Calculated properties

## La2CdCu [#123]
PBEsol results
resistivity times mean free path, ρλ (mean over directions): 12.18 10⁻¹⁶ Ω m²
resistivity times mean free path, ρλ (in the basal plane): 11.42 10⁻¹⁶ Ω m²
resistivity times mean free path, ρλ (along c): 14.05 10⁻¹⁶ Ω m²
Poisson's ratio (Hill average): 0.356
longitudinal speed of sound in a polycrystal: 3.235 km/s
transverse speed of sound in a polycrystal: 1.530 km/s

## TaAuAg [#129]
HSE06 results
remark: doubtful: it includes the strain energy of another functional's geometry
formation energy: -0.08 eV per atom

## ScPt2Ag [#139]
PET-MAD-S 1.6 (machine-learned potential) results
remark: without LO-TO splitting
highest zone-center phonon frequency: 231 cm⁻¹

## AgNCS [#11]
LDA results
remark: doubtful: it includes the strain energy of another functional's geometry
formation energy: 0.30 eV per atom
observed: AgNCS (C2/c): formation enthalpy 88 kJ/mol (298 K)

## Ta4Nb2V [#65]
BLYP results
remark: doubtful: it includes the strain energy of another functional's geometry
formation energy: 0.13 eV per atom

## YAgTe2 [#12]
vdW-DF-cx results
hole mass (harmonic mean over directions): 0.206 m_e

## NiAs-type NbS
r2SCAN results
lowest optical phonon at the zone centre (negative if imaginary): 146.3 cm⁻¹

## CaMg2Se3 [#164]
AK13 results
mean electron effective mass: 0.58 electron masses

## Pt2Al3 [#164]
LDA results
formation energy: -0.98 eV per atom
observed: formation enthalpy -475 kJ/mol (quoted from the de Boer and Pretorius compilations)

## Y2CuZnAs2O2 [#115], +0.8% biaxial strain in the (110) plane
vdW-DF3-opt2 results
calculated band gap: 0.00 eV

## CaMnAs [P4/nmm]
BEEF-vdW results
density of states within about 0.2 eV of the Fermi level: 0.522 states/eV per atom
spin polarisation near the Fermi level: 30.65 %
largest spin moment on one atom: 2.177 μB

## SrCu2Al [R-3m]
HSE06 results
elastic Debye temperature: 289.2 K

## TiZrS4 [#8]
rVV10 results
highest zone-centre vibration of the computed cell: 348.5 cm⁻¹

## KAlSbH [R3m], +2% biaxial strain in the (0001) plane, other dimensions held
PBEsol results
remark: without LO-TO splitting
highest zone-center phonon frequency: 1542 cm⁻¹

## AuSn2 [R-3m], +0.75% shear strain between [11-20] and [0001]
rVV10 results
calculated band gap: 0.00 eV
observed: unstrained AuSn2 (Pbca): band gap 0 eV (a metal, no gap)

## Zn2TiGeO6 [#146]
rigid-ion Morse (force field) results
lowest optical phonon at the zone centre (negative if imaginary): 143.1 cm⁻¹

## LaNi2B2C [#139]
r2SCAN-L results
density of states within about 0.2 eV of the Fermi level: 0.383 states/eV per atom

## Al2B3N4Sb [#44]
LAK results
calculated band gap: 0.00 eV

## Ag2InGaSe4 [#82]
PBE0 results
remark: without LO-TO splitting
highest zone-center phonon frequency: 239 cm⁻¹

## Cd6ZnSe7 [R3m]
BEEF-vdW results
mean electron effective mass: 0.07 electron masses

## BaRh2GeAs [#107], +1.5% biaxial strain in the (001) plane
HSE06 results
volume: 21.6 Å³ per atom

## SrHOI [#186], at 6 GPa
r2SCAN results
lattice constant a: 4.095 Å
lattice constant c: 11.00 Å
density: 4.815 g/cm³
mean distance to the nearest neighbour: 1.818 Å
shortest distance from O to its first shell of neighbours: 0.967 Å
longest distance from O to its first shell of neighbours: 0.967 Å

## HfCuAl5 [P4/mmm]
PBEsol results
density of states within about 0.2 eV of the Fermi level: 0.441 states/eV per atom

## K2FeGeTe4 [#121], +1% uniaxial strain along [001], other dimensions held
r2SCAN+rVV10 results
net magnetic moment: 0.50 μB per atom